With DFT-r2SCAN, we obtain for Mg2CaHgTe4 [R3m] (remark: doubtful: it includes the strain energy of another functional's geometry) a formation energy of -0.9 eV/atom.
Calculations on TaWN2 [P-6m2] with DFT-PBEsol yield a resistivity times mean free path, ρλ (in the basal plane) of 8.424 10⁻¹⁶ Ω m² and a resistivity times mean free path, ρλ (along c) of 8.513 10⁻¹⁶ Ω m².
Calculations on NaBiTi2O6 [C2/m] (+2% biaxial strain in the (100) plane) with DFT (LDA) yield a mean electron effective mass of 1.62 m_e.
With MACE-MPA-0 (machine-learned potential), we obtain for fluorite-type CrH2 (remark: not the ground state) a longitudinal speed of sound in a polycrystal of 6.213 km/s, a transverse speed of sound in a polycrystal of 3.725 km/s and an elastic Debye temperature of 684.1 K.
Calculations on K2PtCl4 [P4/mmm] with DFT-PBEsol yield a density of 3.489 g/cm³, a mean distance to the nearest neighbour of 2.554 Å, a lattice constant a of 6.933 Å, a lattice constant c of 4.109 Å and a mean distance from the K site to its 8 nearest neighbours of 3.202 Å. When K2PtCl4 (P4/mmm) is measured, the density is 3.305 g/cm³ and a = 6.99, c = 4.13 Å (K2PtCl4 type).
With DFT-PBE, we obtain for Ag2LiCl2Br [P3m1] (-1.5% biaxial strain in the (0001) plane) a volume of 22 Å³/atom.
With DFT-PBEsol, we obtain for NiW [R-3m] (on the lattice of NiFe) a density of states within about 0.2 eV of the Fermi level of 0.847 states/eV per atom, a mean Fermi velocity of 5.368 10⁵ m/s and a largest spin moment on one atom of 0.000 μB.
Calculations on SnTi3Se8 [P-4] with PET-MAD-S 1.6 (machine-learned potential) yield a volume of 30 Å³/atom.
Calculations on BiSbSTe2 [R3m] with DFT (LDA) yield a volume of 29 Å³/atom.
With GLLB-SC, we obtain for AlN [Fm-3m] a theoretical smallest direct gap of 8.009 eV. When AlN (F-43m) is measured, the smallest direct gap is 5.93 eV (film, spectroscopic ellipsometry).
With PBE+D3(BJ), we obtain for InGa3Se4 [P3m1] a volume of 26 Å³/atom.
Calculations on Sc2InAl3Mg3O12 [Cm] with HSEsol yield a theoretical band gap of 5.3 eV.
Calculations on Mg6WSeO12 [R-3] with DFT-r2SCAN (remark: doubtful) yield a hole mass (harmonic mean over directions) of 5.613 m_e.
Calculations on WMoN2 [P-3m1] with DFT-PBE yield a lowest optical phonon at the zone centre (negative if imaginary) of 133.7 cm⁻¹.
With DFT-PBE, we obtain for C15 ZrV2 [Fd-3m] a density of states at the Fermi level of 2.089 states/eV per atom.
Calculations on WZrSe2Te2 [P3m1] with DFT-PBEsol (remark: doubtful: it includes the strain energy of another functional's geometry) yield a formation energy of -0.6 eV/atom.